a (010)-oriented GeSi₂N₄ surface (space group P2₁/m) (film 4.4 angstroms in thickness) was studied in PBE+D3(BJ) (remark: doubtful: it includes the strain energy of another functional's geometry), where its surface formation energy equals 2.88 J m-2. a (11-20)-oriented GeSi₅ surface (space group P3m1) (5.9 Å layer with hydrogen surface passivation) was studied in optB88-vdW, where its ionisation energy equals 5.04 eV. When SiO2 (P42/mnm) is measured, the optical gap is 8.75 eV (single crystal, 290 K, optical absorption threshold). rutile-type SiO₂ was studied in RPBE, where its calculated largest E_g near the Fermi energy equals 5.785 eV and its calculated highest occupied to lowest unoccupied eigenvalue gap equals 5.785 eV. a (11-20)-oriented Co₂Pd surface (space group P-3m1) (film 3.8 angstroms in thickness) was studied in DFT (LDA), where its mean NN distance equals 2.349 Å, its slab thickness d between the centres of the outermost atoms equals 2.692 Å and its shortest interatomic distance d_min equals 2.197 Å. BaSnHfZrO₆ (space group Fmm2) was studied in MACE-MPA-0+D3(BJ) (machine-learned potential), where its G_VRH equals 62.84 GPa, its E_VRH equals 164.8 GPa, its highest Γ-point phonon frequency of the simulation cell equals 765.6 cm-1, its mixing enthalpy with respect to Pmm2 BaSnZr₂O₆ and Pmm2 BaSnHf₂O₆ equals 0.341 meV per atom, its polycrystalline Poisson's ratio ν (Hill average) equals 0.312 and its v_L (polycrystal) equals 5.746 km s⁻¹. The (11-20) surface of HfZrC2 (space group R-3m) (4.9 Å film) was studied in DFT (PBEsol), where its DOS within ~0.2 eV of E_F equals 0.485 states/eV per atom. Substitutional zirconium on the titanium site (Zr_Ti) (site 2 of 3) in TaTi₃Si₄ (space group Pmmm) (1 out of 12) was studied in DFT (PBEsol), where its DOS within ~0.4 eV of E_F equals 0.586 states/eV per atom. CsKPtC2 (space group P3m1) was studied in HSE06@PBE, where its calculated band gap equals 2.05 eV. Zr₃SnO₈ (space group I-42m) was studied in rigid-ion Morse (force field), where its volume per atom equals 11.1 Å3/atom. Within DFT (PBEsol), a neutral carbon vacancy defect (Vac_C) (next to 2 Ge and 1 Sn) in a sheet of ordered Sn₀.₅Ge₀.₅C (32-atom supercell, referenced to the pure elements) is found to have a defect formation enthalpy ΔH_f of 0.29 eV. Within DFT (PBEsol), a (010)-oriented film of FeCoB₂ (about 8 Å thick, orientation given in the ordered crystal's axes, with manganese in place of the outermost iron) is found to have a work function Φ of 4.63 eV. The (110) surface of Co (space group Fm-3m) (7.4 Å film) was studied in DFT (PBEsol), where its magnetization M equals 1.66 μ_B/atom.